Calculated properties

* L12 FePd₃: PBE+D3 spin moment of Fe 3.31 μB, spin moment of Pd 0.35 μB [measured: ordered moment = 2.73 μB (ordered AuCu3 type, for Fe), ordered moment = 0.4 μB (for Pd, approximate value)]
* TlAsSe2 (space group P21/c): OFR2 calculated least direct gap 1.03 eV
* B2 TiCo (space group Pm-3m): OFR2 net magnetic moment 0.45 μB per atom
* calcite-type BFeO₃: r²SCAN+D4 lattice constant a 4.618 Å, lattice constant c 14.430 Å [measured: a = 4.626, c = 14.496 Å (calcite structure)]
* Ba₄Cu₃Ge₂₀ (barium copper germanide) (space group Pm3̄n): PBEsol formation energy -0.32 eV per atom
* Cs₂AgF₄ (cesium silver fluoride) (space group Cmce): BEEF-vdW net magnetic moment 0.14 μB per atom [measured: saturation moment per atom = 0.1143 μB (K2NiF4-type layered perovskite, powder, 5 K, field-magnetization scan)]
* HgF (space group I4/mmm): revPBE+D3 formation energy -1.14 eV per atom [measured: formation enthalpy = -485 kJ/mol for Hg2F2 (298 K)]
* cubic RbBH4 (space group F-43m): r2SCAN volume 13.9 Å³ per atom
* GaInO₃ II: AM05 lattice constant a 3.329 Å, lattice constant c 12.075 Å [measured: a = 3.31, c = 12.039 Å (database record of J. Inorg. Nucl. Chem. 30)]
* monoclinic CuMnO₂: LAK formation energy -1.63 eV per atom
* Cs₂MgSn₃Se₈ (cesium magnesium tin selenide) (space group P2₁2₁2₁): r2SCAN cohesive energy 3.25 eV per atom
* Na₆OS₈Si₃ (space group P2₁/c): rev-vdW-DF2 lattice constant a 6.786 Å, lattice constant b 14.337 Å, lattice constant c 17.432 Å, cell angle β 112.41 degrees
* delafossite CuGaO₂: HSEsol (remark: the highest polar mode's) TO phonon at Γ 649 cm⁻¹
* Nb2AlC MAX phase (space group P63/mmc): AM05 bulk modulus 187 GPa [measured: bulk modulus = 209 GPa (MAX phase)]
* BiCdClO₂ (space group P2₁/m): HSE06, corrected for spin-orbit coupling calculated band gap 3.86 eV
* γ-AlTi: r²SCAN+D4 (remark: in its own antiferromagnetic order) net magnetic moment 0.00 μB per atom
* hcp Zn (space group P6₃/mmc): RPBE elastic constant C33 47.1 GPa, elastic constant C44 28.1 GPa, elastic constant C66 56.8 GPa [measured: C33 = 61 GPa (hcp), C44 = 40 GPa (hexagonal, single crystal, 298 K), C66 = 67 GPa (hcp, single crystal)]
* hexagonal La₂O₂S (space group P3̄m1): r²SCAN+rVV10 cohesive energy 6.95 eV per atom
* α-Bi2O3 (space group P21/c): PET-OMATPES (a learned potential that was trained on r²SCAN), at its own relaxed structure and not DFT's formation energy -1.29 eV per atom [measured: formation enthalpy = -570.7 kJ/mol (298 K)]
* tetragonal STl (space group I4/mcm): OFR2 lattice constant a 7.751 Å, lattice constant c 6.849 Å [measured: a = 7.79, c = 6.8 Å (TlSe type (B37), tetragonal, X-ray diffraction)]
* Ni₃B (nickel boride) (space group Pnma): MACE-MPA-0 (a learned potential that was trained on PBE), at its own relaxed structure and not DFT's formation energy -0.26 eV per atom [measured: formation enthalpy = -88.9 kJ/mol (orthorhombic, 298 K)]
* LiMgVO₄ (lithium magnesium vanadium oxide) (space group Cmcm): LDA static dielectric constant 8.9 [measured: static permittivity = 9.1 (microwave dielectric measurement)]
* HI₃O₉Sr (space group P2₁/c): BEEF-vdW formation energy -0.86 eV per atom
* Tl₄PbTe₃ (thallium lead telluride) (space group I4/mcm): vdW-DF2 volume 38.6 Å³ per atom [measured: volume = 31.96 Å³/atom (diffraction)]
* PbO (lead oxide) (space group P4/nmm): HSEsol calculated least direct gap 3.01 eV [measured: smallest direct gap = 2.84 eV (300 K, optical absorption)]
* vacancy-ordered double perovskite Br₆Cs₂Te, r2SCAN+rVV10 optimized structure: CAM-B3LYP calculated band gap 4.88 eV [measured: optical gap = 2.2 eV (optical)]
* CuSO4 (space group Pnma): PBE volume 12.2 Å³ per atom [measured: volume = 11.36 Å³/atom (diffraction)]
* A15 Cr₃Ga: MACE-MPA-0 (a learned potential that was trained on PBE), at its own relaxed structure and not DFT's volume 12.3 Å³ per atom [measured: volume = 12.58 Å³/atom (diffraction)]
* HgCr₂S₄ (mercury chromium sulfide) (space group Fd3̄m): vdW-DF2 volume 21.4 Å³ per atom
* cubic CoSe₂: r2SCAN net magnetic moment 0.33 μB per atom
* NbBr₅ (niobium bromide) (space group P1̄): rev-vdW-DF2 lattice constant a 6.493 Å, lattice constant b 7.071 Å, lattice constant c 9.621 Å, cell angle α 108.92 degrees, cell angle β 90.86 degrees, cell angle γ 116.20 degrees
* green phase BaCuGd₂O₅: r²SCAN+rVV10 formation energy -2.98 eV per atom